DFT results

- PtTl in P6/mmm: r2SCAN+rVV10 theoretical band gap 0.00 eV
- Ga1 Nb2 Ti1 in P42/mmc, tetragonal: DFT-PBE volume 17.1 Å³/atom
- Ba1 H2 Ni3 O10 V2 in R-3m, rhombohedral: r2SCAN+U+rVV10 energy of formation -2.00 eV/atom
- Cs12Fe2Mo3O18 in Cm: r2SCAN+U energy of formation -1.94 eV/atom
- Mn1 O6 Os1 Y1 in P312, trigonal: r2SCAN+U energy of formation -2.24 eV/atom
- tetragonal lead tellurite: a Pourbaix diagram (r2SCAN, with tabulated energies of ions and oxides) largest share of its atoms other than O and H that dissolve or leave as gas from pH 5 to 9 and from 0.6 to 1 V 100 %, volume of the solids with oxygen that it turns into where it is least stable from pH 5 to 9 and from 0.6 to 1 V, over its own 0.9, largest driving force to decompose in water from pH 5 to 9 and from 0.6 to 1 V 0.10 eV per atom
- Cu1 I6 Nb1 in P-1, triclinic: r2SCAN+rVV10 density 5.43 g/cm³, energy above competing phases 21 meV/atom, cohesive energy 2.88 eV/atom
- Mn2 P2 Ru1 in P-4m2, tetragonal: DFT (r2SCAN) volume 13.4 Å³/atom
- F6 La1 Tl1 in P21/m, monoclinic: DFT (r2SCAN) density 7.11 g/cm³, energy above competing phases 21 meV/atom, cohesive energy 4.65 eV/atom
- Bi1 F1 Hg1 O1 Se1 in P4/nmm, tetragonal: optB86b-vdW density 8.45 g/cm³, energy above competing phases 196 meV/atom
- Be1 Ge1 N2 in Pna21, orthorhombic: DFT (r2SCAN) density 4.86 g/cm³, cohesive energy 5.04 eV/atom
- BaLa2Cu2O6 in I4/mmm: DFT (r2SCAN) net moment 0.00 μB/atom
- Lu1 Ni4 Sn1 in F-43m, cubic: DFT (r2SCAN) density 10.56 g/cm³, energy above competing phases 8 meV/atom, cohesive energy 4.73 eV/atom, states at Fermi level 0.69 per eV per atom
- Au6 Ga2 Mg1 in P-62m, hexagonal: DFT-PBE volume 17.6 Å³/atom
- Al1 K1 Si1 in P-3m1, trigonal: DFT (r2SCAN) net moment 0.00 μB/atom
- Ho6RhAu2 in P-62m: DFT (r2SCAN) energy of formation -0.68 eV/atom